{"formula": "BaZnOSe", "sg": "Pm", "xc": "r2SCAN", "directional harmonic mean hole mass ⟨1/mh*⟩⁻¹ [m0]": 0.660}
{"formula": "cubic zirconium dioxide", "experiment": "ZrO2 (phase not stated): formation enthalpy = -1100.6 kJ/mol (298 K)", "xc": "LDA", "remark": "doubtful: it includes the strain energy of another functional's geometry", "heat of formation [eV per atom]": -3.8}
{"formula": "GeTa4C4Sn", "sg": "Imm2", "xc": "MACE-MPA-0 (machine-learned potential)", "volume per atom [Å3/atom]": 16}
{"formula": "InCu7O4", "sg": "C2/m", "xc": "PBE", "directional harmonic mean hole mass ⟨1/mh*⟩⁻¹ [m0]": 1.477, "modulus of rigidity (Hill average) [GPa]": 8.13, "E_VRH [GPa]": 23.58, "isotropic Poisson ratio (VRH)": 0.451, "speed of sound (longitudinal, polycrystalline) [km/s]": 3.939}
{"formula": "PdNiSi2", "sg": "Pmn21", "case": "+0.5% biaxial strain in the (100) plane", "xc": "PBE", "largest Si–ligand distance in the first coordination shell [Å]": 2.717, "out-of-plane strain ε⊥ for the (100) orientation [%]": -0.638}
{"formula": "Li7TaO6", "sg": "R3", "case": "+1.5% uniaxial strain along [1-100]", "xc": "HSE06@PBE", "theoretical VBM–CBM gap [eV]": 6.4}
{"formula": "Ta4GeC3", "sg": "P-43m", "case": "+0.5% uniaxial strain along [001]", "xc": "PET-OMAD-S (machine-learned potential)", "energy difference ΔE with respect to the unstrained lattice [meV/atom]": 0.171, "axial stress under uniaxial loading (tensile positive) [GPa]": 0.704}
{"formula": "LiAgCSe3", "sg": "Cc", "case": "at 3 GPa", "xc": "PBEsol", "volume per atom [Å3/atom]": 19}
{"formula": "In2SSe2", "sg": "P-3m1", "xc": "PBE+D3(BJ)", "K0 [GPa]": 34}
{"formula": "Ge3HfTi2O9", "sg": "P4mm", "xc": "SevenNet-0 (machine-learned potential)", "remark": "without LO-TO splitting", "highest-frequency Γ mode without LO–TO splitting [cm⁻¹]": 971}
{"formula": "TiRu3O8", "sg": "C2/m", "case": "-2% uniaxial strain along [001]", "xc": "GFN1-xTB (tight binding)", "volume per atom [Å3/atom]": 10}
{"formula": "RuSb4", "sg": "P-1", "xc": "PET-OMAD-S (machine-learned potential)", "remark": "without LO-TO splitting", "highest-frequency Γ mode without LO–TO splitting [cm⁻¹]": 223}
{"formula": "W2Mo2S5Se3", "sg": "Pm", "case": "+2.4% uniaxial strain along [100]", "xc": "PBE+D3(BJ)", "remark": "doubtful", "effective mass of electrons [m0]": 0.62}
{"formula": "FeScO3", "sg": "R32", "case": "on the lattice of FeGaO3", "experiment": "unstrained FeScO3 (R3c): ordered moment = 3.71 μB (for Fe, 5 K, neutron powder diffraction)", "xc": "PBEsol0", "theoretical direct band gap [eV]": 4.715, "maximum atom-resolved spin moment [μB]": 3.872}
{"formula": "TaVCo", "sg": "Amm2", "xc": "PBE", "heat of formation [eV per atom]": -0.2}
{"formula": "Au2Ag3In5Sn2", "sg": "Cm", "case": "-1% biaxial strain in the (001) plane", "xc": "PBEsol", "volume per atom [Å3/atom]": 22}